Computed values

Q: What does PBE give for the (110) surface of zinc-blende InSb [F-43m] (11.5 Å film)?
A: The calculated minimum direct energy gap is 0.655 eV.
In the lab, bulk InSb (sphalerite, F-43m) shows a band gap of 0.18 eV (at Γ).

Task: estimate the r2SCAN result for a (100) slab of PtPdSi (platinum palladium silicide) [No. 119] (8.1 Å thick layer).
Answer: E_vac − EF 5.04 eV

Q: What does PBE give for Sn4Ge3 [C2/m] (remark: doubtful: it includes the strain energy of another functional's geometry)?
A: The ΔHf is 0.19 eV atom⁻¹.

Task: estimate the SevenNet-0 (machine-learned potential) result for Zn2GaAl3O8 (zinc gallium aluminum oxide) [No. 166].
Answer: ΔHf -2.44 eV atom⁻¹

Task: estimate the PBE result for TaAl intermetallic [No. 166].
Answer: volume 17.4 Å³/atom

Task: estimate the optB88-vdW result for a two-dimensional crystal of VSe2 (vanadium selenide) [No. 164] (1-layer-thick film) (remark: doubtful: it includes the strain energy of another functional's geometry).
Answer: ΔHf -0.62 eV atom⁻¹

Task: estimate the Stillinger-Weber (force field) result for Zn3Cd2S4Te [No. 160].
Answer: elastic stiffness c44 27.82 GPa, Poisson's ratio (Voigt–Reuss–Hill average) 0.326, polycrystalline P-wave velocity 5.281 km/s, shear sound speed (polycrystalline) 2.683 km/s and θD from elastic constants 313.3 K

Task: estimate the r2SCAN result for a (001) slab of WMo6 intermetallic [No. 12] (5.2 Å thick layer).
Answer: E_vac − EF 3.71 eV

Q: What does LDA give for zincblende ZnS?
A: The volume is 18.5 Å³/atom.
When ZnS (F-43m) is measured, the volume is 19.78 Å³/atom (diffraction).

Task: estimate the PBE+D3(BJ) result for Se substituting for S (next to 3 Ti) in TiMoS4 [P-6m2] (1 in 16).
Answer: substitution energy 0.49 eV

Q: What does PBE give for a two-dimensional crystal of Zr2Se2TeS (remark: doubtful)?
A: The E_vac − EF is 5.05 eV.

Q: What does PBE give for a (0001) slab of dhcp Co (6.0 Å thick layer) (remark: doubtful: it includes the strain energy of another functional's geometry)?
A: The E_surf is 2.15 J/m².
In experiments on Co (Fm-3m), the mean surface energy is 2.282 J/m² (high temperature, near melting point).

Task: estimate the PET-OMAD-S (machine-learned potential) result for the (0001) surface of Li5Sn2 [R-3m] (13.2 Å film).
Answer: E_surf 0.78 J/m²

Q: What does PBEsol give for Ga6N5P [No. 156]?
A: The DOS near EF (about ±0.4 eV) is 0.059 states/eV per atom.

Q: What does r²SCAN+rVV10 give for ZrSnS4 (zirconium tin sulfide) [No. 10]?
A: The volume is 23.1 Å³/atom.

Task: estimate the MACE-MPA-0+D3(BJ) (machine-learned potential) result for a two-dimensional crystal of Bi4AsTe4Cl [No. 12] (1-layer-thick film).
Answer: cleaving energy 0.43 J/m²

Q: What does PET-MAD-S 1.6 (machine-learned potential) give for the (010) surface of InGa2Al2As5 [Cm] (4.1 Å film)?
A: The E_surf is 0.58 J/m².

Task: estimate the PET-OMAD-S (machine-learned potential) result for TaTiAl8 intermetallic [No. 10].
Answer: Hill shear modulus 47.03 GPa, modulus of elasticity (Hill average) 121.5 GPa, Γ-point frequency of the computational cell's topmost phonon branch 344.9 1/cm and E_mix (ref. TiAl4 and TaAl4, both R-3m) -7.220 meV/atom

Task: estimate the PBE result for SnGe (tin germanide) [No. 216].
Answer: lattice parameter a 6.215 angstrom, crystallographic density Dx 5.295 g/cm3, mean distance to the closest neighbouring atom 2.691 angstrom and shortest distance between non-H atoms 2.691 angstrom

Task: estimate the LDA result for a (11-20) slab of WMoN (tungsten molybdenum nitride) [No. 160] (5.7 Å thick layer).
Answer: DOS near EF (about ±0.2 eV) 0.691 states/eV per atom

Q: What does PBEsol give for Si substituting for As in Al4SbAs3 [P-43m] (1 in 12)?
A: The lattice parameter a is 5.804 angstrom, the average distance from the dopant site to its 4 nearest neighbors is 2.443 angstrom and the atomic volume change ΔΩ/Ω0 is 0.008 %.

Task: estimate the PBE result for a (001) slab of orthorhombic NiTiSi [No. 62] (14.1 Å thick layer).
Answer: mean distance to the closest neighbouring atom 2.399 angstrom, film thickness (nucleus to nucleus) 12.79 angstrom and shortest interatomic distance 2.274 angstrom

Task: estimate the r²SCAN+rVV10 result for a two-dimensional crystal of monoclinic As2Se3 (2 ML).
Answer: VBM depth below vacuum 5.63 eV

Q: What does LDA give for PbNbO3 (lead niobium oxide) [No. 221]?
A: The calculated band gap Eg is 0.00 eV.